Compound	Symmetry	System	Method	Computed direct band gap [eV]	experiment
Ag₅PS₄Cl₂	Amm2, orthorhombic	-	DFT (r2SCAN)	2.140	-
Sn₃SiGe₅C₉	P31m, trigonal	biaxially strained by +2% in the (0001) plane	DFT-PBEsol	1.768	-
M'-LuTaO4	P2/c	-	WC	4.211	-
ordered Mg₀.₅Zn₀.₅Al₂O₄	F4̄3m, cubic	biaxially strained by +2.25% in the (001) plane	PBE0@PBE	6.685	-
Mg₃Sb₂	Pn3̄m, cubic	-	hybrid DFT (HSE06)	0.895	-
ZnCaO₂	P3m1, trigonal	biaxially strained by -4.5% in the (112̄0) plane	GW (G₀W₀@PBEsol)	3.064	-
SnTiPb₂O₆	P4mm, tetragonal	-	hybrid DFT (HSE06)	3.326	-
RbO	P6̄2m, hexagonal	-	HSE06@PBE	3.946	-
LaBi2O4Cl	P4/mmm	+2.25% shear strain between [110] and [001]	PBEsol+D3(BJ)	1.370	unstrained LaBi2O4Cl (P21/c): band gap = 2.79 eV (powder, optical absorption edge)
Ti₃Se₂O₄	C2, monoclinic	biaxially strained by +1.5% in the (001) plane	DFT (LDA)	1.293	-
rock-salt PbSe	Fm-3m	+1.6% biaxial strain in the (001) plane	GW (G₀W₀@PBE)	0.840	unstrained PbSe (rocksalt, Fm-3m): smallest direct gap = 0.29 eV (300 K, direct)
H₃TeCCl₃	P2₁/c, monoclinic	-	r2SCAN+rVV10	3.401	-
ordered Mg₀.₅Zn₀.₅O	P3m1, trigonal	-	HSEsol	3.410	Mg0.5Zn0.5O (alloy, P63mc): band gap = 4.5 eV (film)
SnPdZr	F4̄3m, cubic	-	hybrid DFT (HSE06)	1.485	-
Ga₅InN₆	Cm, monoclinic	-	WC	1.227	-
ZrBr4	P2/c	-	HSE06@PBE	4.215	-
SiO₂	P6₂22, hexagonal	biaxially strained by +2.4% in the (0001) plane	PW91	5.819	unstrained SiO2 (P42/mnm): optical gap = 8.75 eV (single crystal, 290 K, optical absorption threshold)
vacancy-ordered double perovskite PtCs₂I₆	-	biaxially strained by +2.4% in the (111) plane	DFT-PBEsol	0.495	unstrained PtCs2I6 (Fm-3m): optical gap = 1.3 eV (powder, UV-vis-NIR with integrating sphere)
alpha-AlLiO₂	R3̄m, rhombohedral	(0001) in-plane biaxial strain of +1.5%, no out-of-plane cell relaxation	PBEsol+D3(BJ)	6.176	-
BiSbS₃	-	2D sheet	HSE06@PBE	1.445	-
β-LiAsSe₂	-	-	DFT-PBE	0.843	band gap = 1.11 eV (powder)
AgSbS2	R-3m	-	SCAN	1.032	AgSbS2 (miargyrite, monoclinic, Cc): band gap = 1.72 eV (powder, diffuse reflectance spectroscopy)
wurtzite GaN	P6₃mc, hexagonal	pressure: 5 GPa	GW (G₀W₀@PBE)	3.065	GaN (wurtzite, P63mc) at ambient pressure: band gap = 3.4 eV (at Γ)
ordered Ga₁.₅Al₀.₅O₃	R3, rhombohedral	biaxially strained by -1% in the (0001) plane	PBE0@PBE	5.686	Ga1.5Al0.5O3 (alloy, monoclinic beta, C2/m): band gap = 5.15 eV (film, XPS energy loss onset)
Al₃Ga₂Sc₂N₇	Cm, monoclinic	-	GLLB-SC	4.231	-
tetragonal HfO₂	-	-	DFT (r2SCAN)	5.336	HfO2 (monoclinic, P21/c): smallest direct gap = 5.61 eV (powder, 300 K, diffuse reflectance)
rutile SnO₂	P4₂/mnm, tetragonal	biaxially strained by +1% in the (001) plane	HSE06@PBE	2.648	unstrained SnO2 (rutile, P42/mnm): band gap = 3.7 eV
alpha-PbO2-type GeO₂	Pbcn, orthorhombic	-	revPBE+D3	1.173	GeO2 (rutile, P42/mnm): band gap = 4.68 eV (10 K, optical absorption)
ordered Ge₀.₅Si₀.₅O₂	C222₁, orthorhombic	[010]–[100] shear strain: +1.2%	HSE06@PBE	5.942	-
Be₂CsBO₃F₂	R32, rhombohedral	-	HSE06@PBE	7.935	optical gap = 8.23 eV (UV absorption edge)
BiNbLi₂O₆	R3̄, rhombohedral	biaxially strained by +3% in the (0001) plane	DFT-PBEsol	1.283	-
Cu₂O	Pn3̄m, cubic	-	PBE0	2.642	band gap = 2.1 eV (298 K)